{"formula": "Na2NiCl4", "sg": "I41/amd", "case": "+4.5% biaxial strain in the (001) plane, other dimensions held", "xc": "GGA-PBEsol", "magnetic moment per atom [μB per atom]": 0.29}
{"formula": "CoCu", "sg": "P6₃/mmc", "xc": "GGA-PBEsol", "magnetic moment per atom [μB per atom]": 0.79}
{"formula": "MoS₄Se₄W₃", "sg": "Pm", "case": "+1.5% uniaxial strain parallel to [010]", "xc": "GFN1-xTB (tight binding)", "calculated E_g^dir [eV]": 1.492}
{"formula": "PdRu", "sg": "P4/mmm", "xc": "GGA-PBE", "density of states within about 0.2 eV of the Fermi energy [states/eV per atom]": 1.564, "average Fermi velocity [10⁵ m/s]": 3.901}
{"formula": "ordered Ge₀.₇₅Si₀.₂₅O₂", "sg": "C2/m", "case": "+2.25% uniaxial strain parallel to [100]", "xc": "HSE06@PBE", "calculated E_g^dir [eV]": 4.108}
{"formula": "BaHfO₉Si₃", "sg": "P6̄c2", "xc": "HSE06@PBE", "calculated band gap [eV]": 6.53}
{"formula": "ordered In₀.₅Al₀.₅P", "sg": "P4̄m2", "case": "(001) plane strained biaxially by -0.8%", "xc": "GW (G₀W₀@PBE)", "calculated E_g^dir [eV]": 2.298, "measured": "In0.5Al0.5P (alloy, F-43m): smallest direct gap = 2.61 eV (film, 6e+17 carriers per cm³, p-type cladding layer in laser structure, photoreflectance)"}
{"formula": "Ir2Cu3Al3", "sg": "P-6m2", "case": "at 6 GPa", "xc": "GGA-PBE", "change in cell volume [%]": -3.551}
{"formula": "tetragonal SrTiO3", "sg": "I4/mcm", "case": "-1% uniaxial strain along [001]", "xc": "LDA", "calculated E_g^dir [eV]": 1.852, "measured": "unstrained SrTiO3 (perovskite, I4/mcm): band gap = 3.26 eV (single crystal, 3 K, optical absorption)"}
{"formula": "LaPt", "sg": "Cmcm", "case": "fixed LaAu cell", "xc": "PW91", "density of states within about 0.2 eV of the Fermi energy [states/eV per atom]": 0.758, "average Fermi velocity [10⁵ m/s]": 5.290}
{"formula": "NbSbSe₂Te₂", "sg": "P6̄m2", "xc": "GGA-PBEsol", "density of states within about 0.2 eV of the Fermi energy [states/eV per atom]": 0.662}
{"formula": "Au₅Ca", "sg": "F4̄3m", "xc": "CHGNet 0.3.0 (machine-learned potential)", "average volume per atom [Å³/atom]": 20.4}
{"formula": "ordered In₀.₅Ga₀.₅Te", "case": "two-dimensional crystal", "xc": "PBE0@PBE", "remark": "doubtful", "E_vac − E_CBM [eV]": 3.39}
{"formula": "AlN₂Y", "sg": "P3m1", "xc": "LDA", "average electron effective mass [m_0]": 0.26}
{"formula": "Au₂BiGaO₄", "sg": "P3̄m1", "xc": "r²SCAN", "average volume per atom [Å³/atom]": 14.7}
{"formula": "YScO3", "sg": "P63/mmc", "case": "+1.5% biaxial strain in the (0001) plane", "xc": "GGA-PBE", "elastic strain energy [meV atom⁻¹]": 4.872, "average in-plane stress (tensile positive) [GPa]": 3.842}
{"formula": "o-HfO₂", "sg": "Pca2₁", "xc": "rev-vdW-DF2", "average volume per atom [Å³/atom]": 10.9, "measured": "HfO2 (P21/c): volume = 11.53 Å³/atom (diffraction)"}
{"formula": "HgSiS3", "case": "sheet", "xc": "LDA", "remark": "doubtful", "work function Φ [eV]": 5.14}
{"formula": "Al₂O₆SrTi", "sg": "P4/mmm", "xc": "GGA-PBE", "remark": "doubtful: it includes the strain energy of another functional's geometry", "formation energy [eV per atom]": -2.70}
{"formula": "PtS₄Zr", "case": "two-dimensional crystal", "xc": "GGA-PBE", "E_vac − E_CBM [eV]": 5.27}
{"formula": "LuVGe4", "sg": "F222", "case": "on the lattice of ScVGe4", "xc": "WC", "density of states within about 0.2 eV of the Fermi energy [states/eV per atom]": 0.411}
{"formula": "Bi₂MnS₄", "case": "two-dimensional crystal", "xc": "HSE", "largest local magnetic moment (spin contribution) [μ_B]": 4.478}
{"formula": "As₂CaMg₂", "sg": "P3̄m1", "xc": "PET-OMAD-S (machine-learned potential)", "shear modulus (VRH average) [GPa]": 36.05, "E_VRH [GPa]": 87.40, "C11 [GPa]": 102.5, "C12 [GPa]": 34.74, "C13 [GPa]": 25.73, "C33 [GPa]": 82.46}
{"formula": "zinc-blende GaAs", "sg": "F-43m", "xc": "GFN1-xTB (tight binding)", "average volume per atom [Å³/atom]": 24.1, "measured": "volume = 22.59 Å³/atom (diffraction)"}
{"formula": "BaSrNb2O6", "sg": "P4/mmm", "case": "+3% biaxial strain in the (100) plane", "xc": "AM05", "density of states within about 0.2 eV of the Fermi energy [states/eV per atom]": 0.277}
{"formula": "rhombohedral Bi", "sg": "R-3m", "xc": "LAK", "remark": "doubtful: it relaxed to a cell whose proportions differ from the given one's by over 8%", "calculated band gap [eV]": 0.00, "measured": "smallest direct gap = 0.01 eV (0 K, L-point gap of a semimetal, indirect band overlap)"}
{"formula": "ordered W₀.₅Mo₀.₅Te₂", "sg": "P6̄m2", "case": "(0001) plane strained biaxially by +3%, remaining dimensions unchanged", "xc": "rev-vdW-DF2", "avg. NN distance r_NN [angstrom]": 2.756, "shortest W nearest-neighbour distance [angstrom]": 2.758, "maximum first-shell bond length around tungsten [angstrom]": 2.758}
{"formula": "LiNbSe3", "sg": "R-3c", "xc": "MACE-MPA-0 (machine-learned potential)", "formation energy [eV per atom]": -0.68}
{"formula": "Ag₂CuSn", "sg": "P2₁/m", "xc": "GGA-PBE", "average volume per atom [Å³/atom]": 17.9}
{"formula": "hcp Cu", "sg": "P63/mmc", "xc": "LDA", "remark": "without LO-TO splitting", "maximum zone-center phonon frequency (no LO-TO splitting) [cm-1]": 274}
{"formula": "Al₆As₅GaSb₂", "sg": "R3m", "case": "(0001) plane strained biaxially by +0.8%", "xc": "PET-OMat-S (machine-learned potential)", "elastic strain energy [meV atom⁻¹]": 1.226, "average in-plane stress (tensile positive) [GPa]": 0.972}
{"formula": "YInN2", "sg": "R-3m", "xc": "GGA-PBE", "Debye temperature derived from elastic moduli [K]": 496.0}